TM gives B4PAsSb2 [Pmm2, orthorhombic] a computed smallest direct gap of 0.242 eV.
r2SCAN gives Si3Ge5O16 [P1] (at 1.5 GPa) a lattice constant a of 7.219 Å, a lattice constant b of 7.281 Å, a lattice constant c of 7.363 Å, a density of 3.944 g/cm³, a mean distance to the nearest neighbour of 1.659 Å and a shortest distance from Si to its first shell of neighbours of 1.603 Å.
HSE06 gives BaAg2SiO3Se [Cmm2] (-2% biaxial strain in the (100) plane) a volume of 18 Å³/atom.
PBEsol gives W2Co3Cu [R-3m, rhombohedral] (lattice parameters set to Nb2Co3Cu values) an elastic constant C13 of 138.2 GPa, an elastic constant C33 of 369.3 GPa, an elastic constant C44 of 107.5 GPa, a largest spin moment on one atom of 0.512 μB, a Poisson's ratio (Hill average) of 0.280 and a longitudinal speed of sound in a polycrystal of 5.291 km/s.
PBEsol predicts that Li6TaBiO8 [Fmm2, orthorhombic] (uniaxially strained by -3% along [010]) has an energy relative to the unstrained cell of 4.026 meV/atom and a uniaxial stress, positive in tension of -4.502 GPa.
AM05 predicts that TaTi2SiC4 [P3m1] (-3% biaxial strain in the (10-10) plane) has a computed band gap of 0.0 eV.
LDA predicts that Zr3O [R-3c] (+2.25% uniaxial strain along [11-20]) has a density of states within about 0.2 eV of the Fermi level of 0.488 states/eV per atom, an energy relative to the unstrained cell of 3.888 meV/atom and a uniaxial stress, positive in tension of 3.194 GPa.
PET-OMAD-S (machine-learned potential) predicts that Cs3Rb2AuSbAs [R3m, rhombohedral] has a bulk modulus of 16 GPa.
r2SCAN gives MgTa2O6 [C2/m, monoclinic] a density of 7.187 g/cm³, a mean distance to the nearest neighbour of 1.885 Å, a lattice constant a of 9.846 Å, a lattice constant b of 3.760 Å, a lattice constant c of 6.664 Å and a β of the conventional cell of 115.4 °.
SOGGA predicts that CuIrCoSn [F-43m, cubic] has a computed band gap of 0.0 eV.
PBEsol gives TaRuFeIn [F-43m] a bulk modulus of 232 GPa.
HSE06 gives Rh4NiAg5 [P3m1] (remark: doubtful) a magnetic moment of 0.3 μB/atom.
PET-OMAD-S (machine-learned potential) gives Pt2Al [Pmma, orthorhombic] ((001) biaxial strain, ε = -1.5%) an energy relative to the unstrained cell of 7.682 meV/atom and a mean in-plane stress, positive in tension of -5.715 GPa.
LDA predicts that VRuCoAl [P4mm, tetragonal] has a density of states within about 0.2 eV of the Fermi level of 1.074 states/eV per atom, a mean Fermi velocity of 1.874 10⁵ m/s and a largest spin moment on one atom of 0.000 μB.
PBEsol+DMFT gives TiRu6Ge6 [P6/mmm, hexagonal] a largest lasting moment of a d shell in the paramagnet of 0.716 μB and a largest instantaneous moment of a d shell of 1.704 μB.
SCAN0 gives LiTbNiSn [F-43m, cubic] a largest spin moment on one atom of 5.995 μB.
PBEsol gives Nb3W2 [C2/m, monoclinic] (remark: without LO-TO splitting) a highest zone-center phonon of 261 cm-1.
r2SCAN+rVV10 predicts that Ti4CoNi3 [P-1, triclinic] (ordered P-1 structure with 50% unlike-atom pairs) has a density of states within about 0.4 eV of the Fermi level of 0.724 states/eV per atom and an energy relative to the Cm order with 50% unlike pairs of -2.210 meV/atom.
PBEsol predicts that BeCdHgS3 [Cm] has a lowest optical phonon at the zone centre (negative if imaginary) of 37.07 cm⁻¹.
MACE-MPA-0 (machine-learned potential) gives VNb2TiN4 [P3m1, trigonal] a formation energy of -1.1 eV/atom.
PBEsol predicts that Ta3Mo2Rh [P4/mmm, tetragonal] has a formation energy of -0.3 eV/atom.
TM gives rutile MgF2 [P42/mnm] (+2% biaxial strain in the (110) plane) a volume of 11 Å³/atom. As measured, unstrained MgF2 (P42/mnm) has a volume of 10.88 Å³/atom (diffraction).
PBEsol gives W5Mn3 [I4/mmm, tetragonal] (remark: doubtful) a bulk modulus of 296 GPa.
rev-vdW-DF2 predicts that 3R-MoS2 [R3m, rhombohedral] (under +1.5% shear between [1-100] and [0001]) has a hole mass (harmonic mean over directions) of 0.751 m_e, an energy relative to the unstrained cell of 0.236 meV/atom and a shear stress of 0.294 GPa. In experiments on unstrained MoS2 (2H, P63/mmc), the hole mass is 0.8 m_e (in the basal plane, 20 K, ARPES).
r2SCAN gives Ca2PtNi3P4 [P-4m2] a density of states within about 0.2 eV of the Fermi level of 0.504 states/eV per atom.
RPA@r2SCAN gives BaSb [P-6m2] a formation energy of -1.2 eV/atom.
BEEF-vdW gives BaV3O8 [C2/m, monoclinic] (+2% biaxial (001) strain at constant perpendicular cell length) a spin polarisation near the Fermi level of 90.74 % and a largest spin moment on one atom of 0.868 μB.
HSE12s predicts that Ta2Mo5 [I4/mmm, tetragonal] has a density of states within about 0.2 eV of the Fermi level of 0.387 states/eV per atom.
HSE06 gives LuFeSi [Pnma, orthorhombic] (lattice parameters set to ScFeSi values) a computed band gap of 0.0 eV.
optPBE-vdW gives Pt4Cd3Al [I4/mmm] a density of states within about 0.2 eV of the Fermi level of 0.234 states/eV per atom, a shear modulus (Hill average) of 48.56 GPa, a Young's modulus (Hill average) of 131.1 GPa, an elastic constant C11 of 188.5 GPa, an elastic constant C12 of 126.6 GPa and an elastic constant C13 of 119.5 GPa.
r2SCAN gives HfMn2Zn3 [P4/mmm] (remark: not the ground state) a density of states within about 0.2 eV of the Fermi level of 0.561 states/eV per atom, a spin polarisation near the Fermi level of -21.89 %, a shear modulus (Hill average) of 41.58 GPa, a Young's modulus (Hill average) of 109.1 GPa, an elastic constant C11 of 120.1 GPa and an elastic constant C12 of 92.31 GPa.
r2SCAN gives La2YBiTe2 [Imm2, orthorhombic] a volume of 33 Å³/atom.